{"formula": "C49 zirconium disilicide", "observed": "formation enthalpy -158.99 kJ/mol, or -0.54928 eV/atom", "xc": "rev-vdW-DF2", "energy of formation [eV per atom]": -0.7}
{"formula": "arsenopyrite-type RhP2", "sg": "P21/c", "xc": "RPBE//rev-vdW-DF2", "remark": "not checked against measurements", "energy of formation (from solid Rh and black phosphorus) [eV per atom]": -0.7}
{"formula": "cubic hafnium carbide", "sg": "Fm-3m", "xc": "RPBE on r2SCAN geometries", "energy of formation (against diamond) [eV per atom]": -1.0}
{"formula": "monoclinic niobium pentafluoride", "sg": "C2/m", "observed": "formation enthalpy -1814 kJ/mol (MoF5 type)", "xc": "r2SCAN+rVV10//rev-vdW-DF2", "remark": "not checked against measurements; has imaginary modes", "energy of formation [eV per atom]": -3.4}
{"formula": "orthorhombic Ta3I7", "sg": "Cmce", "xc": "r2SCAN+rVV10//rev-vdW-DF2", "remark": "not checked against measurements", "energy of formation (from solid Ta and I₂ gas) [eV per atom]": -0.8}
{"formula": "trigonal Ti3O", "sg": "P-31c", "xc": "optB88-vdW//rev-vdW-DF2", "remark": "not checked against measurements", "energy of formation [eV per atom]": -1.5}
{"formula": "alpha-molybdenum disilicide", "sg": "I4/mmm", "observed": "formation enthalpy -132 kJ/mol (298 K, Knudsen effusion)", "xc": "rev-vdW-DF2", "energy of formation [eV per atom]": -0.4}
{"formula": "β-palladium(II) chloride", "observed": "PdCl2 (phase not stated): formation enthalpy -40.5 kcal/mol (298 K)", "xc": "r2SCAN+rVV10//rev-vdW-DF2", "remark": "not checked against measurements; counts from a falsely ferromagnetic state of an element; has imaginary modes", "energy of formation [eV per atom]": -0.7}